Simulation summary

Hg2PbO4 (space group Pbam, no. 55) was studied in HSE, where its total magnetic moment per atom equals 0.00 μB per atom.
Within r²SCAN, Zr2Nb2C3 (space group R-3m) is found to have a B0 of 227 GPa.
CuHo2S (space group Cmcm, no. 63) was studied in HSE, where its ΔEf equals -1.23 eV per atom.
WMo2 (space group Fmmm) was studied in r2SCAN, with independent particles, where its k (film, λ = 193 nm) equals 3.39, its index of refraction of the film at 193 nm equals 1.15 and its absorber thickness for OD = 3 at λ = 193 nm equals 32 nm.
Within r2SCAN+rVV10, AlCdSbS (space group Pmn21, no. 31) is found to have a total magnetic moment per atom of 0.00 μB per atom.
Ti4Ca3BaO12 (space group I4mm, no. 107) was studied in r2SCANh, where its theoretical electronic band gap Eg with SOC included equals 3.45 eV, its crystal density equals 4.39 g/cm3 and its ΔE vs. competing phases equals 44 meV atom⁻¹.
HfCa2O4 (space group Pbam, no. 55) was studied in G₀W₀@r2SCAN (with r2SCAN's spin-orbit coupling added), where its theoretical lowest direct G₀W₀ quasiparticle gap including SOC equals 6.27 eV and its theoretical ΔEg (direct minus fundamental, SOC-corrected G0W0) equals 0.00 eV.
SiSeS (space group Ima2, no. 46) was studied in r2SCAN+rVV10, where its crystal density equals 2.91 g/cm3, its ΔE vs. competing phases equals 18 meV atom⁻¹ and its crystal binding energy relative to isolated atoms equals 4.14 eV per atom. In the lab, SiSeS (phase not stated) shows a density of 2.63 g/cm³ (orthorhombic, shock-synthesised).
Within PBE0, SrO (space group Pm-3m, no. 221) is found to have a V/N of 14.9 Å³/atom. As measured, SrO (Fm-3m) has a volume of 17.18 Å³/atom (diffraction).
SnNi2Er2 (space group P4/mbm, no. 127) was studied in r²SCAN, where its root mean square Fermi velocity equals 4.86 10⁵ m/s.
In2Mg2Te5 (space group C2, no. 5) was studied in r2SCAN+rVV10, where its B0 equals 27 GPa.
Within r2SCAN+rVV10, BeSiSb2 (space group I-42d) is found to have a B0 of 64 GPa.
Within DD-RSH-CAM, rock-salt CaO (space group Fm-3m) is found to have a theoretical difference between the lowest direct and fundamental band gaps (E_dir − Eg) in DD-RSH-CAM of 0.43 eV.
ZrLu3O (space group Pm-3m, no. 221) was studied in r2SCAN+rVV10, where its total magnetic moment per atom equals 0.00 μB per atom.
In2AgAsTe2 (space group I-4m2, no. 119) was studied in r²SCAN, where its crystal density equals 5.75 g/cm3, its ΔE vs. competing phases equals 12 meV atom⁻¹ and its crystal binding energy relative to isolated atoms equals 2.88 eV per atom.
the (0 2 1) Ba2KO surface (space group Cmme, no. 67) was studied in r2SCAN+rVV10, where its surface formation energy equals 0.23 J/m^2.
Within r²SCAN, the (1 2 1) In3Au3Sr surface (space group Pmmn, no. 59) is found to have an electron work function of 3.88 eV.
YAB (YAl3(BO3)4) (space group R32) was studied in r²SCAN, where its shear modulus μ equals 92 GPa and its tensile modulus equals 239 GPa.
Li8GeO6 (space group P63cm, no. 185) was studied in Boltzmann equation in r2SCAN, where its relative coherence contribution to the lattice thermal conductivity at 300 K (r2SCAN) equals 10.7 %, its κL,max/κL,min at 300 K (r2SCAN, BTE) equals 1.06, its lattice thermal conductivity along the least conductive direction at 300 K (BTE, r2SCAN) equals 7.24 W/mK, its mean fractional phonon linewidth ⟨Γ/ω⟩ at T = 300 K from r²SCAN equals 2.4 % and its orientation-averaged phonon thermal conductivity at 300 K from r²SCAN Boltzmann transport calculations equals 7.51 W/mK.
Within r2SCAN+D4, Bi2GeSe4 (space group R-3m, no. 166) is found to have a theoretical bandgap energy of 0.73 eV.
Within the Boltzmann equation for a metal (r2SCAN, scaled by Ziman's formula, with PBEsol's spin-orbit correction), SnY3N2 (space group P63/mmc, no. 194) is found to have an electrical resistivity due to phonon scattering at 77 K in the Ziman approximation, using r2SCAN with any correction for spin-orbit interaction of 4.90 micro-ohm cm.
Within HSE, ZnMg2As2 (space group P3m1, no. 156) is found to have a theoretical smallest direct band-gap energy Eg,dir of 1.46 eV.
In3AgSb2Te2 (space group P-4m2, no. 115) was studied in r2SCAN+rVV10 (remark: without scattering by electrons), where its a-axis lattice thermal conductivity at 300 K (r2SCAN, phonon BTE) equals 3.12 W/mK, its BTE-calculated b-direction phonon thermal conductivity κph at 300 K in r2SCAN equals 3.12 W/mK, its lattice contribution to the c-axis thermal conductivity at 300 K from Boltzmann transport theory at the r2SCAN level equals 1.94 W/mK, its κL (avg., isotopically pure, 300 K, r2SCAN-BTE) equals 2.73 W/mK and its r2SCAN Boltzmann-transport lattice thermal conductivity κl along the best-conducting direction at 300 K equals 3.12 W/mK.
Within r2SCAN with the gap of HSE06, with independent particles, Hf3Sr2O8 (space group C2/m, no. 12) is found to have a k (film, λ = 365 nm) of 0.00 and an index of refraction of the film at 365 nm of 2.05.